EuB<sub>6</sub> (space group Pm-3m, #221), neutral native B interstitial, calculated in a cell of 28 atoms | DFT (PBEsol) (remark: doubtful) | DOS within ~0.4 eV of E<sub>F</sub> 0.344 states/eV per atom | spin polarization near the Fermi level 74.00 %
(110) B1 KF surface, thickness t = 20.6 Å | DFT (PBEsol) | surface energy σ 0.42 J m⁻²
(100) matlockite-type SrFBr surface (space group P4/nmm, #129), thickness t = 8.4 Å | HSE06@PBE | electron affinity χ 1.37 eV
δ′-Ti<sub>2</sub>N (space group I4<sub>1</sub>/amd, #141) | PW91 | density of states at the Fermi energy 0.408 states/eV per atom
TiHfCN (space group R3m) | optB88-vdW | DOS within ~0.4 eV of E<sub>F</sub> 0.308 states/eV per atom
MgZnSe2 (space group P3m1), As substituting for Se (next to 1 Mg and 3 Zn), 1 in 18 | r2SCAN meta-GGA | lattice parameter a 4.092 Å | unit cell dimension c 6.771 Å | doped-site bond distance d<sub>avg</sub>, averaged over the 4 nearest neighbours 2.492 Å | atomic volume change ΔΩ/Ω<sub>0</sub> 0.092 %
(010) TaW surface (space group Imma, #74), thickness t = 9.1 Å | DFT (PBE) | surface energy σ 2.83 J m⁻²
Li2AuP (space group P63/mmc) | AM05 | DOS within ~0.4 eV of E<sub>F</sub> 0.080 states/eV per atom
La<sub>3</sub>Sn<sub>7</sub> (space group Cmmm, #65) | PET-OMat-S (machine-learned potential) | V/N 28.8 Å³/atom [experiment: volume 28.15 Å³/atom (293 K, diffraction)]
(100) Y<sub>2</sub>AlSi<sub>2</sub> surface (space group Immm, #71), thickness t = 8.1 Å | DFT (PBEsol) | electron work function 3.69 eV
phase III KNO<sub>3</sub>, Ba incorporated on the K sublattice, substitution level 1/7 | MACE-MPA-0 (machine-learned potential) | substitution energy -2.19 eV
Sc2InY2N5 (space group Immm), (010) surface, 4.7 Å film | DFT-LDA | E<sub>vac</sub> − E<sub>VBM</sub> 3.95 eV
Ti2Ag (space group I4/mmm), neutral Ag vacancy, 27-atom cell | DFT (PBE) | mean radial displacement of the defect's first coordination shell (positive outward) -0.017 Å | maximum host-atom displacement Δr<sub>max</sub> 0.038 Å
SnSeO<sub>4</sub> (space group Pnma, #62), Bi incorporated on the Sn sublattice, substitution level 1/4 | DFT (PBEsol) (remark: doubtful) | substitution energy 0.75 eV
In<sub>2</sub>AlAs<sub>2</sub>Sb (space group P3m1, #156), Sn incorporated on the Sb sublattice, ε<sub>biaxial</sub> = -1.6%, strain plane (0001) in the ordered-cell basis, doping level 1/4 | HSE06 hybrid DFT | calculated HOMO-LUMO gap 0.000 eV
TiO<sub>2</sub> (space group Fd-3m, #227), F incorporated on the O sublattice, 6.25% F substitution | PBE+U (remark: doubtful) | total spin magnetic moment of the cell 0.001 Bohr magnetons | largest atomic spin magnetic moment 0.000 Bohr magnetons
alpha′-Ag<sub>3</sub>In, neutral native In interstitial, calculated in a cell of 32 atoms | DFT (PBE) | maximum host-atom displacement Δr<sub>max</sub> 0.558 Å
(110) zinc-blende InSb surface, thickness t = 9.2 Å | WC (remark: doubtful: it includes the strain energy of another functional's geometry) | surface energy σ 0.46 J m⁻²
(001) c-Si surface, H-terminated 9.6 Å slab | PET-OMat-S (machine-learned potential) | surface energy referenced to the bulk and molecular H<sub>2</sub> 0.385 J m⁻²
delta-GaSe, sheet, layer count 3 | PBE+D3(BJ) | cleavage energy E<sub>cl</sub> 0.30 J m⁻²
CdHgZn<sub>2</sub>S<sub>4</sub> (space group P3m1, #156), Mn incorporated on the Zn sublattice (site 2 of 2), substitution level 1/8 | DFT (PBEsol) | substitution energy 0.67 eV
ZrTiS3Se (space group P3m1), Sb substituting for Zr, 1 in 4 | DFT-LDA (remark: doubtful: it includes the strain energy of another functional's geometry) | substitution energy 4.77 eV
A15 Cr<sub>3</sub>Si | DFT-LDA | DOS within ~0.4 eV of E<sub>F</sub> 0.708 states/eV per atom
(010) Mg<sub>2</sub>Zn<sub>3</sub>Te<sub>5</sub> surface (space group R3m, #160), thickness t = 4.4 Å | PBE+D3 | calculated lowest direct band-gap energy E<sub>dir</sub> 2.833 eV
Bi<sub>2</sub>Sb<sub>2</sub>Te<sub>3</sub>Se<sub>3</sub>, sheet | DFT (PBE) | E<sub>vac</sub> − E<sub>VBM</sub> 5.32 eV
In<sub>3</sub>Al<sub>2</sub>As<sub>4</sub>Sb (space group Cm, #8), Si incorporated on the Al sublattice (next to 4 As), substitution level 1/6 | SevenNet-0 (machine-learned potential) | substitution energy 1.14 eV
Y<sub>4</sub>S<sub>3</sub>O<sub>3</sub> (space group Pnc2, #30) | DFT (PBEsol) | mass per unit volume 4.088 g cm⁻³ | mean nearest-neighbour distance 2.301 Å | lattice parameter a 7.132 Å | length of lattice vector b 9.096 Å | unit cell dimension c 6.260 Å | mean O–neighbor distance (4 nearest neighbors) 2.423 Å
(11-20) WMoC<sub>2</sub> surface (space group P-6m2, #187), thickness t = 7.2 Å | PET-MAD-S 1.6 (machine-learned potential) | surface energy σ 3.74 J m⁻²
spinel Ni<sub>2</sub>GeO<sub>4</sub> | DFT (PBE) (remark: doubtful) | magnetic moment per atom 0.57 μB per atom
ZrTiO<sub>4</sub> (space group I4<sub>1</sub>md, #109) | DFT (PBE) | ΔH<sub>f</sub> -3.21 eV atom⁻¹ [experiment: ZrTiO4 (alloy, Pbcn): formation enthalpy -2024 kJ/mol (298.15 K, oxide-melt solution calorimetry)]
(0001) Lu surface (space group P6<sub>3</sub>/mmc, #194), thickness t = 10.9 Å | r2SCAN meta-GGA (remark: doubtful: it includes the strain energy of another functional's geometry) | surface energy σ 1.28 J m⁻²
TeSe (space group P4/mmm), (110) surface, 11.6 Å film | DFT (PBEsol) | mean nearest-neighbour distance 2.860 Å | height difference between the highest and lowest nuclei in the film 8.919 Å | minimum distance between any two atoms 2.818 Å